DFT results

trigonal NbHfSTe3 [P3m1, No. 156]
functional: RPA@r2SCAN
enthalpy of formation: -0.8 eV per atom

Na2BePbP2 [P3m1]
functional: GGA-PBEsol
elastic modulus C33: 50.45 GPa
elastic modulus C44: 5.45 GPa
Hill-averaged Poisson ratio: 0.295

MgCd3Hf4N8 [C2]
functional: HSE
theoretical smallest valence-to-conduction band gap at the same k-point: 3.042 eV

orthorhombic tridymite (SiO2) [C2221]
functional: GGA-PBEsol
electron effective mass: 0.55 m₀
measured: SiO2 (amorphous): electron mass = 0.5 m_e (film, tunnelling effective mass, thermally grown thin oxide, Fowler-Nordheim tunnelling)

monoclinic C18H8N4O2 [P21/c, No. 14], at 1 GPa
functional: r2SCAN+D3(BJ)
mean atomic volume: 9 Å³/atom
measured: C18H8N4O2 (P21/c) at ambient pressure: volume = 10.16 Å³/atom (296 K, diffraction)

cubic Zr4Rh4SbAs3 [P-43m, No. 215], -1.5% [001] uniaxial strain
functional: OFR2
remark: doubtful
electron effective mass: 0.35 m₀

tetragonal MnZn2InN [P4/mmm, No. 123]
functional: MACE-MPA-0 (machine-learned potential)
isotropic shear modulus μ (Hill approximation): 20.78 GPa
VRH Young's modulus: 57.74 GPa
elastic modulus C11: 106.1 GPa
elastic modulus C12: 75.97 GPa
elastic modulus C13: 67.61 GPa
elastic modulus C33: 151.7 GPa

HgSnAs [C2]
functional: r²SCAN
enthalpy of formation: 0.1 eV per atom

tetragonal AlGaTe2 [P4/nmm, No. 129], (001) biaxial strain, ε = -1%
functional: r²SCAN
mean atomic volume: 25 Å³/atom

hexagonal Sc3GeN2 [P63/mmc, No. 194]
functional: PET-MAD-S 1.6 (machine-learned potential)
enthalpy of formation: -1.7 eV per atom

orthorhombic Al4ZrNbO10 [Amm2, No. 38]
functional: GGA-PBEsol
DOS near EF (about ±0.4 eV): 0.279 states/eV per atom

Mn16SiGe [C2/m]
functional: r2SCAN-L
remark: doubtful: it includes the strain energy of another functional's geometry
enthalpy of formation: 0.1 eV per atom

trigonal FeIr2 [P-3m1, No. 164], spin-parallel state
functional: BEEF-vdW
magnetic moment: 0.9 Bohr magnetons per atom

monoclinic Au3AgSn3 [Cm, No. 8], (100) biaxial strain, ε = +0.5%
functional: GGA-PBEsol
mean atomic volume: 22 Å³/atom

Nb3W [Immm]
functional: vdW-DF
DOS near EF (about ±0.2 eV): 1.048 states/eV per atom
average vF: 4.844 10⁵ m/s

tetragonal Ta2Ru4NiIr [P4/mmm, No. 123]
functional: SevenNet-0 (machine-learned potential)
isotropic shear modulus μ (Hill approximation): 40.98 GPa
VRH Young's modulus: 117.0 GPa
elastic modulus C11: 327.6 GPa
elastic modulus C12: 240.0 GPa
elastic modulus C13: 239.1 GPa
elastic modulus C33: 319.3 GPa

Ba2IrO4 [I4/mmm], +2% biaxial strain in the (001) plane
functional: r²SCAN
lattice strain perpendicular to the (001) planes: -1.186 %

paraelectric BaAl2O4, +1.2% [0001] uniaxial strain
functional: WC
theoretical smallest valence-to-conduction band gap at the same k-point: 4.144 eV
measured: unstrained BaAl2O4 (P63): band gap = 5.8 eV (approximate)

trigonal Ca2Al2Se3Te2 [P-3m1, No. 164]
functional: DD-r2SCANH
theoretical bandgap: 3.0 eV

Pt3Au8 [C2/m]
functional: SevenNet-0 (machine-learned potential)
bulk modulus: 165 GPa

CrGeAl2 [I4/mmm]
functional: r²SCAN
theoretical bandgap: 0.0 eV

hexagonal Bi2Si3O9 [P63/m, No. 176], at 6 GPa
functional: evGW0@PBEsol
theoretical smallest valence-to-conduction band gap at the same k-point: 5.552 eV

Ba2Cu4In3Ga [P-4m2]
functional: GGA-PBEsol
calculated density: 7.032 g/cc
⟨dNN⟩: 2.794 angstrom
unit-cell parameter a: 4.700 angstrom
c: 10.08 angstrom
average first-shell bond length around the Cu site: 2.639 angstrom

In7P6Sb [Cm]
functional: PET-OMAD-S (machine-learned potential)
Debye temperature (elastic): 266.3 K

tetragonal CaLaFe4Ge4 [P4/mmm, No. 123]
functional: r²SCAN
unit-cell parameter a: 4.032 angstrom
c: 10.95 angstrom
calculated density: 6.463 g/cc
⟨dNN⟩: 2.599 angstrom

Au6PbBi [Pmm2], on the lattice of Au6GaBi
functional: MS0
DOS near EF (about ±0.2 eV): 0.288 states/eV per atom

monoclinic AuZnI3 [C2/m, No. 12]
functional: r2SCAN+rVV10
remark: doubtful: the cell's symmetry or starting geometry may have kept it from a lower structure
theoretical smallest valence-to-conduction band gap at the same k-point: 1.209 eV

trigonal Cd2SeTe [P3m1, No. 156]
functional: HSE
theoretical bandgap: 1.1 eV

rhombohedral Hf5Ti2N3 [R-3m, No. 166]
functional: PET-OMat-S (machine-learned potential)
enthalpy of formation: -1.1 eV per atom

orthorhombic Ir4Al5Ge [Cmmm, No. 65]
functional: r²SCAN
DOS near EF (about ±0.2 eV): 0.476 states/eV per atom

cubic YCoZn4 [F-43m, No. 216], at 10 GPa
functional: rSCAN
theoretical smallest valence-to-conduction band gap at the same k-point: 0.857 eV

tetragonal AgNi2VS4 [P-42m, No. 111]
functional: MACE-MPA-0 (machine-learned potential)
mean atomic volume: 21 Å³/atom